{"compound": "Ti2IrZn", "space_group": "Fm-3m, #225", "system": "nonmagnetic calculation", "method": "r²SCAN", "density [g cm⁻³]": 9.74, "E_coh [eV atom⁻¹]": 5.05, "density of states at the Fermi energy [per eV per atom]": 0.918}
{"compound": "V15AgC8", "space_group": "Cm, #8", "method": "r²SCAN", "heat of formation [eV atom⁻¹]": -0.41}
{"compound": "hcp Y (20-21) surface", "space_group": "P63/mmc, #194", "expt.": "Y (P63/mmc): work function = 3.07 eV (thermionic)", "method": "r²SCAN", "workfunction [eV]": 3.15}
{"compound": "Sc2TaB6 (10-10) surface", "space_group": "P6/mmm, #191", "method": "r²SCAN+rVV10", "surface energy [J m-2]": 3.49}
{"compound": "Sc2ZnS", "space_group": "Cmcm, #63", "method": "r²SCAN+rVV10", "calculated band-gap energy [eV]": 0.00}
{"compound": "Ag2Ga2TeS3", "space_group": "C2", "method": "r²SCAN", "ionisation energy of a hydrogen-like donor [meV]": 21.9, "a_B* of a hydrogen-like donor [angstrom]": 32.6, "total (electronic + ionic) dielectric constant ε_0 for screening of a point charge": 10.1}
{"compound": "Ta2WSn (001) surface", "space_group": "P42/mmc, #131", "method": "r²SCAN", "workfunction [eV]": 4.21}
{"compound": "Ruddlesden-Popper Sr2TiO4", "space_group": "I4/mmm, #139", "method": "r²SCAN", "area fraction of {001} facets in the Wulff shape [%]": 37.7}
{"compound": "AlC3NS2Cl5", "space_group": "P-1", "method": "r²SCAN+rVV10", "shear modulus μ [GPa]": 5, "Young's modulus E [GPa]": 13}
{"compound": "Ta2Mn", "space_group": "I4/mmm", "system": "(001) surface, no spin", "method": "r²SCAN", "surface energy [J m-2]": 3.35}
{"compound": "Ga2Ti5N3", "space_group": "R-3m", "method": "GGA-PBEsol", "cell volume per atom [Å3/atom]": 12.0}
{"compound": "HfNiSi (210) surface", "space_group": "Pnma, #62", "method": "the study of adsorption in HSE06 (starting from r²SCAN's structures)", "HSE06-calculated sulfur adsorption energy ΔE_S [eV]": -2.19}
{"compound": "chalcopyrite MgSiAs2", "expt.": "band gap = 1.83 eV", "method": "an optimally tuned hybrid with spin-orbit coupling", "calculated band-gap energy [eV]": 1.97}
{"compound": "MgMn6Sn6", "space_group": "P6/mmm, #191", "method": "r²SCAN", "heat of formation [eV atom⁻¹]": -0.05}
{"compound": "TiW31", "space_group": "Fm-3m, #225", "method": "r²SCAN", "net spin moment [Bohr magnetons per atom]": 0.00}
{"compound": "GdPdIn (110) surface", "space_group": "Pnma, #62", "method": "r²SCAN", "workfunction [eV]": 3.68}